Computed values

Formula & Space group & System & Functional & Remark & Result & measured \\
\hline
La$_2$FeAl$_3$ & R$\bar{3}$m & - & PET-OMat-S (machine-learned potential) & - & volume 21.2 Å³ per atom & - \\
4H-ZnS & - & -0.8% (0001) biaxial strain & PBE & - & energy relative to the unstrained cell 1.242 meV/atom; mean in-plane stress, positive in tension -1.210 GPa & - \\
BaSr2Hf3O9 & Cmmm & on the lattice of BaSr2Ti3O9 & PBE & - & electron effective mass 0.43 electron masses & - \\
Ga6N5P & P3m1 & - & GFN1-xTB (tight binding) & - & shear modulus (Hill average) 41.24 GPa; Young's modulus (Hill average) 106.5 GPa; elastic constant C11 142.2 GPa; elastic constant C12 56.73 GPa; elastic constant C13 48.68 GPa; elastic constant C33 175.2 GPa & - \\
otavite (CdCO$_3$) & - & - & RPBE & - & volume 12.5 Å³ per atom & volume 11.39 Å³/atom (diffraction) \\
PtPd$_2$ & I4/mmm & - & EAM (force field) & - & volume 14.7 Å³ per atom & - \\
Tl$_2$SbBi & P4/mmm & at 6 gigapascals & PBE+D3(BJ) & - & lowest optical phonon at the zone centre (negative if imaginary) 41.52 cm⁻¹ & - \\
K$_2$TaSbO$_6$ & Fm$\bar{3}$m & - & r²SCAN & - & Poisson's ratio (Hill average) 0.221; longitudinal speed of sound in a polycrystal 7.639 km/s; transverse speed of sound in a polycrystal 4.572 km/s; elastic Debye temperature 648.2 K & - \\
BaNi$_2$Sb$_2$O$_8$ & R3 & - & PBEsol & - & largest spin moment on one atom 1.466 μB & - \\
PbZnO$_2$ & Pmma & - & rev-vdW-DF2 & - & density 6.929 g/cm³; mean distance to the nearest neighbour 2.102 Å; lattice constant a 5.702 Å; lattice constant b 5.742 Å; lattice constant c 4.459 Å; mean distance from the Pb site to its 4 nearest neighbours 2.370 Å & - \\
TiO2 & P3121 & - & PBE & doubtful & hole mass (harmonic mean over directions) 1.659 m_e & TiO2 (anatase, I41/amd): hole mass 0.8 m_e (298 K) \\
SnWO$_5$ & Cc & - & r²SCAN & - & volume 12.0 Å³ per atom & - \\
ordered Ge$_{0.5}$Si$_{0.5}$O$_2$ & C2 & -3.6% (001) biaxial strain & rigid-ion Morse (force field) & - & volume 16.1 Å³ per atom & - \\
Si$_{11}$C & Pm & +0.5% (001) biaxial strain & Tersoff (force field) & - & energy relative to the unstrained cell 0.584 meV/atom; mean in-plane stress, positive in tension 1.079 GPa & - \\
K$_4$PI & R$\bar{3}$m & - & PET-OMAD-S (machine-learned potential) & - & volume 42.7 Å³ per atom & - \\
Pb$_3$ZrTi$_2$O$_9$ & Cmm2 & +6.75% shear, axes [010] and [100] & HSEsol & - & calculated smallest direct gap 3.915 eV & - \\
monoclinic BaBiO$_3$ & C2/m & +4.5% shear, axes [010] and [001] & LDA & doubtful & density of states within about 0.2 eV of the Fermi level 0.042 states/eV per atom & - \\
B$_2$NAs & P$\bar{6}$m2 & - & rev-vdW-DF2 & - & density 3.418 g/cm³; mean distance to the nearest neighbour 1.764 Å; lattice constant a 3.055 Å; mean distance from the As site to its 3 nearest neighbours 1.764 Å & - \\
ordered Na$_{0.75}$Li$_{0.25}$I & R$\bar{3}$m & - & PBEsol & - & electron effective mass 0.27 electron masses & - \\
Y2Sc4InN7 & Cm & -1.5% uniaxial strain along [100] & LDA & - & lattice constant a 13.93 Å; lattice constant b 3.255 Å; lattice constant c 7.936 Å; density 5.679 g/cm³; mean distance to the nearest neighbour 2.217 Å; shortest distance from Sc to its first shell of neighbours 2.173 Å & - \\
TiNbN2 & P4/mmm & - & PBEsol & - & density of states within about 0.2 eV of the Fermi level 0.466 states/eV per atom; energy relative to the Pmm2 structure -108.4 meV/atom & - \\
Cd3Hg2Se5 & I-4m2 & -3.6% biaxial strain in the (110) plane, other dimensions held & PET-OMat-S (machine-learned potential) & - & energy relative to the unstrained cell 24.73 meV/atom; mean in-plane stress, positive in tension -3.941 GPa & - \\
HfSTe & - & 2D sheet & PBEsol & - & work function 5.22 eV & - \\
NaSb & Fm$\bar{3}$m & - & PBEsol & - & density of states within about 0.2 eV of the Fermi level 1.060 states/eV per atom; mean Fermi velocity 5.238 10⁵ m/s; energy relative to the P21/c structure 586.7 meV/atom & - \\